Computed values

1. ZnMnCl2Br2 (C2/m, No. 12), lattice fixed to that of MnNiCl2Br2: r2SCAN0 theoretical bandgap energy 4.98 eV
2. Mg2GeZnO4 (P4mm, No. 99), lattice fixed to that of Mg2CdZnO4: PBEsol theoretical bandgap energy 0.00 eV
3. BaNaF3 (Pm-3m, No. 221): HSE06@PBE theoretical bandgap energy 8.39 eV
4. MgGeO2 (Amm2, No. 38), 15 GPa: HSE06@PBE theoretical bandgap energy 1.50 eV
5. hexagonal gallium phosphide, +1.2% axial strain in the [11-20] direction: vdW-DF-C09 theoretical bandgap energy 1.15 eV [expt.: GaP (P63mc): band gap = 2.19 eV (nanostructure, film, 10 K, photoluminescence excitation)]
6. InGa3Se3S (P3m1), +1.5% uniaxial strain along [0001]: PBE0 theoretical bandgap energy 2.46 eV
7. Ti2AgYO6 (I-42m, No. 121), lattice fixed to that of ScAgTi2O6: LDA theoretical bandgap energy 1.27 eV
8. Ge3Si (P-4m2, No. 115): TPSS theoretical bandgap energy 0.24 eV
9. Ga3InAs4 (P-4m2, No. 115): PBE0 theoretical bandgap energy 1.69 eV [expt.: In0.25Ga0.75As (alloy, F-43m): band gap = 1.18 eV (film, strained on GaAs, optical measurement)]
10. AlGaLu2O6 (P-6m2, No. 187): PBE0@PBE theoretical bandgap energy 5.67 eV
11. Ba4BiSb (I4mm), -3% biaxial strain in the (001) plane, other dimensions held: r2SCAN theoretical bandgap energy 0.00 eV
12. VHfO4 (R-3m, No. 166): LAK theoretical bandgap energy 0.00 eV
13. Se5Te (C2, No. 5), -3% isotropic strain within the (010) plane: PBE0@PBE (remark: doubtful: the step to a band edge, which was taken from another method's bands, may not hold here) theoretical bandgap energy 1.17 eV
14. KYTi2O6 (Amm2), on the lattice of KYHf2O6: HSEsol theoretical bandgap energy 3.77 eV
15. germanium difluoride (Fm-3m, No. 225): HSE06 theoretical bandgap energy 5.16 eV
16. LaLuF6 (P2/m), +1.6% uniaxial strain along [010]: SCAN theoretical bandgap energy 7.40 eV
17. Al2GaInN4 (P3m1, No. 156): GW (G0W0@PBEsol) theoretical bandgap energy 2.03 eV
18. β-platinum dioxide (Pnnm, No. 58): AM05 theoretical bandgap energy 0.49 eV [expt.: PtO2 (P-3m1): band gap = 1.8 eV (nanostructure, quoted from Jin et al.)]
19. layered MnLi2O3: LDA theoretical bandgap energy 1.49 eV [expt.: band gap = 2.17 eV (powder, diffuse reflectance)]
20. ZrTi2N2O (I4mm), +1.5% biaxial strain in the (100) plane, other dimensions held: RPBE theoretical bandgap energy 0.00 eV
21. anatase TiO2 (I41/amd), +1.6% biaxial strain in the (100) plane, other dimensions held: mBJ theoretical bandgap energy 3.14 eV [expt.: unstrained TiO2 (anatase, I41/amd): band gap = 3.21 eV (indirect)]
22. bismuth scandate (R3c, No. 161): HSE06 theoretical bandgap energy 4.22 eV
23. AlGa2InP4 (Pm, No. 6), +2% axial strain in the [001] direction: GW (G0W0@PBEsol) theoretical bandgap energy 1.78 eV
24. Ti3HfO8 (C2/m, No. 12): HSE06+D3(BJ)-ATM theoretical bandgap energy 3.44 eV